First-principles data

Formula; Symmetry; Case; experiment; Method; Volume per atom [Å³ per atom]
zinc-blende AlN; -; at p = 3 GPa; AlN (P63mc) at ambient pressure: volume 10.43 Å³/atom (diffraction); PET-MAD-S 1.6 (machine-learned potential); 10.3
HfTaC2; P-4m2; +2% (100) biaxial strain; -; DFT (PBEsol); 14.9
Pb2BiNbO6; Pmm2; -; -; r²SCAN+rVV10; 16.6
Zn3P2; Pn-3m; -; Zn3P2 (P42/nmc): volume 18.59 Å³/atom (diffraction); DFT (r2SCAN); 18.0